DFT (PBEsol) predicts that MgCu2-type ScNi₂ has a Poisson's ratio (Hill average) of 0.305, a longitudinal speed of sound in a polycrystal of 6.108 km/s, a transverse speed of sound in a polycrystal of 3.235 km/s and an elastic Debye temperature of 455.8 K.

Measurements on SrTiO3 (Pm-3m) find a Poisson's ratio of 0.236, a longitudinal speed of sound of 8.03 km/s (perovskite structure, polycrystal), a transverse speed of sound of 4.77 km/s (perovskite, isotropic aggregate) and a Debye temperature of 433 K (oxygen-deficient, n-type). DFT (PBE) gives cubic SrTiO3 (space group Pm-3m) a Poisson's ratio (Hill average) of 0.236, a longitudinal speed of sound in a polycrystal of 7.954 km/s, a transverse speed of sound in a polycrystal of 4.673 km/s and an elastic Debye temperature of 669.9 K.

DFT (PBEsol) predicts that NaSn3 (space group Pm-3m) has a Poisson's ratio (Hill average) of 0.367, a longitudinal speed of sound in a polycrystal of 3.160 km/s, a transverse speed of sound in a polycrystal of 1.448 km/s and an elastic Debye temperature of 164.8 K.

Experiment gives SrO (Fm-3m) a Poisson's ratio of 0.212 (rock salt, single crystal, 300 K, Hill average from single-crystal constants, ultrasonic pulse), a longitudinal speed of sound of 5.761 km/s (240 K, Hill average of single-crystal elastic constants), a transverse speed of sound of 3.435 km/s (rock salt, single crystal, 298 K, Hill average from single-crystal constants, ultrasonic pulse) and a Debye temperature of 446 K (rock salt, calorimetric, from very high temperature heat capacity). r2SCAN+D3(BJ) gives rocksalt SrO a Poisson's ratio (Hill average) of 0.237, a longitudinal speed of sound in a polycrystal of 5.949 km/s, a transverse speed of sound in a polycrystal of 3.492 km/s and an elastic Debye temperature of 447.7 K.

Experiment gives Sn (Fd-3m) a Debye temperature of 210 K (gray, calorimetric, low-temperature limit). Experiment gives Sn (I41/amd) a Vickers hardness of 5 kgf/mm² (typical value), a longitudinal speed of sound of 3320 m/s (298 K, rolled) and a transverse speed of sound of 1594 m/s (293 K). Experiment gives Sn (beta (white tin), I41/amd) a Poisson's ratio of 0.33. PBEsol+D3(BJ) predicts that α-Sn (space group Fd3̄m) has a Poisson's ratio (Hill average) of 0.292, a Vickers hardness (empirical estimate) of 3.334 GPa, a longitudinal speed of sound in a polycrystal of 3.588 km/s, a transverse speed of sound in a polycrystal of 1.946 km/s and an elastic Debye temperature of 199.9 K.

When GeTe (R3m) is measured, the Poisson's ratio is 0.27 (resonant ultrasound spectroscopy at room temperature), the longitudinal speed of sound is 2.98 km/s (polycrystal, 300 K, resonant ultrasound) and the transverse speed of sound is 1.74 km/s (polycrystal, 300 K, resonant ultrasound). When GeTe (rhombohedral, R3m) is measured, the Debye temperature is 215.3 K (ceramic, 300 K, from elastic constants, derived from ultrasonic sound velocities). DFT (r2SCAN) predicts that cubic GeTe (space group Fm3̄m) has a Poisson's ratio (Hill average) of 0.163, a longitudinal speed of sound in a polycrystal of 4.269 km/s, a transverse speed of sound in a polycrystal of 2.710 km/s and an elastic Debye temperature of 297.1 K.

DFT (LDA) gives Al1 C1 Hf3 (space group Pm3̄m) a Poisson's ratio (Hill average) of 0.286, a longitudinal speed of sound in a polycrystal of 4.987 km/s, a transverse speed of sound in a polycrystal of 2.731 km/s and an elastic Debye temperature of 353.6 K.

PBEsol+U predicts that TiSiO4 (space group F-43m) has a Poisson's ratio (Hill average) of 0.397, a longitudinal speed of sound in a polycrystal of 8.945 km/s, a transverse speed of sound in a polycrystal of 3.701 km/s and an elastic Debye temperature of 454.1 K.

DFT (PBEsol) gives Hg1 In1 Li2 (space group Fm3̄m) (2 GPa) a Poisson's ratio (Hill average) of 0.274, a longitudinal speed of sound in a polycrystal of 3.197 km/s, a transverse speed of sound in a polycrystal of 1.784 km/s and an elastic Debye temperature of 230.0 K.

DFT (LDA) predicts that NaAlGe (space group F-43m) has a Poisson's ratio (Hill average) of 0.216, a longitudinal speed of sound in a polycrystal of 5.514 km/s, a transverse speed of sound in a polycrystal of 3.320 km/s and an elastic Debye temperature of 400.7 K.

DFT (LDA) gives zincblende SiGe (space group F4̄3m) a Poisson's ratio (Hill average) of 0.222, a Vickers hardness (empirical estimate) of 8.693 GPa, a longitudinal speed of sound in a polycrystal of 6.375 km/s, a transverse speed of sound in a polycrystal of 3.812 km/s and an elastic Debye temperature of 454.4 K.

DFT (PBEsol) predicts that SnSiO4 (space group F-43m) has a Poisson's ratio (Hill average) of 0.405, a longitudinal speed of sound in a polycrystal of 7.306 km/s, a transverse speed of sound in a polycrystal of 2.921 km/s and an elastic Debye temperature of 349.4 K.

DFT (PBEsol) predicts that antiperovskite La₃InC has a Poisson's ratio (Hill average) of 0.243, a longitudinal speed of sound in a polycrystal of 4.233 km/s, a transverse speed of sound in a polycrystal of 2.465 km/s and an elastic Debye temperature of 268.3 K.

vdW-DF-C09 predicts that N4 Nb1 Ti3 (space group Pm3̄m) has a Poisson's ratio (Hill average) of 0.233, a longitudinal speed of sound in a polycrystal of 9.607 km/s, a transverse speed of sound in a polycrystal of 5.672 km/s and an elastic Debye temperature of 876.3 K.

BLYP+D3(BJ) gives cubic Sr₂Si (space group Fm3̄m) a Poisson's ratio (Hill average) of 0.268, a longitudinal speed of sound in a polycrystal of 4.108 km/s, a transverse speed of sound in a polycrystal of 2.312 km/s and an elastic Debye temperature of 233.0 K.

In the lab, PbTiO3 (tetragonal perovskite, P4mm) shows a Poisson's ratio of 0.2. In the lab, PbTiO3 (P4mm) shows a Debye temperature of 337 K (polycrystal, calorimetric, specific heat). DFT (PBEsol) gives cubic PbTiO₃ (space group Pm3̄m) a Poisson's ratio (Hill average) of 0.278, a longitudinal speed of sound in a polycrystal of 6.213 km/s, a transverse speed of sound in a polycrystal of 3.444 km/s and an elastic Debye temperature of 498.1 K.

DFT (PBE) predicts that BaPbSO6 (space group F-43m) has a Poisson's ratio (Hill average) of 0.359, a longitudinal speed of sound in a polycrystal of 4.652 km/s, a transverse speed of sound in a polycrystal of 2.179 km/s and an elastic Debye temperature of 290.9 K.

DFT (PBEsol) predicts that Bi1 O3 Tl1 (space group Pm3̄m) has a Poisson's ratio (Hill average) of 0.285, a longitudinal speed of sound in a polycrystal of 4.334 km/s, a transverse speed of sound in a polycrystal of 2.377 km/s and an elastic Debye temperature of 317.9 K.

DFT (PBEsol) predicts that Heusler TaRu2Al (space group Fm-3m) has a Poisson's ratio (Hill average) of 0.271, a longitudinal speed of sound in a polycrystal of 6.170 km/s, a transverse speed of sound in a polycrystal of 3.459 km/s and an elastic Debye temperature of 471.6 K.

In experiments on Mg2Ge (Fm-3m), the Debye temperature is 363 K (300 K). vdW-DF-cx gives antifluorite Mg₂Ge a Poisson's ratio (Hill average) of 0.174, a longitudinal speed of sound in a polycrystal of 6.037 km/s, a transverse speed of sound in a polycrystal of 3.793 km/s and an elastic Debye temperature of 442.8 K.

DFT (PBE) gives C15 ScAl₂ (space group Fd3̄m) a Poisson's ratio (Hill average) of 0.190, a longitudinal speed of sound in a polycrystal of 7.744 km/s, a transverse speed of sound in a polycrystal of 4.793 km/s and an elastic Debye temperature of 598.2 K.

Experiment gives MgTiO3 (R-3) a Debye temperature of 687 K (from elastic constants, from the density and sound velocities measured by Liebermann). Experiment gives MgTiO3 (ilmenite structure, R-3) a longitudinal speed of sound of 8.38 km/s (polycrystal) and a transverse speed of sound of 4.49 km/s (polycrystal). DFT (PBE) gives MgTiO3 (space group Pm-3m) a Poisson's ratio (Hill average) of 0.294, a longitudinal speed of sound in a polycrystal of 9.138 km/s, a transverse speed of sound in a polycrystal of 4.933 km/s and an elastic Debye temperature of 730.9 K.

DFT (LDA) predicts that Sc3BTl (space group Pm-3m) has a Poisson's ratio (Hill average) of 0.224, a longitudinal speed of sound in a polycrystal of 5.201 km/s, a transverse speed of sound in a polycrystal of 3.101 km/s and an elastic Debye temperature of 381.6 K.

As measured, InP (F-43m) has a Poisson's ratio of 0.36, a Knoop hardness of 430 kgf/mm², or 4.22 GPa (cubic), a longitudinal speed of sound of 5.13 km/s, a transverse speed of sound of 3.1 km/s and a Debye temperature of 321 K (zincblende, 0 K). r2SCAN+D3(BJ) predicts that zincblende InP (space group F4̄3m) has a Poisson's ratio (Hill average) of 0.284, a Vickers hardness (empirical estimate) of 5.271 GPa, a longitudinal speed of sound in a polycrystal of 4.924 km/s, a transverse speed of sound in a polycrystal of 2.705 km/s and an elastic Debye temperature of 305.5 K.